Calculated properties

HSE06@PBE gives the (112̄0) surface plane of Li₃Sb in P6₃/mmc, #194 (9.1 Å thick film) a calculated Eg^dir of 1.216 eV. In experiments on Li3Sb (Fm-3m), the smallest direct gap is 3.1 eV (film, optical).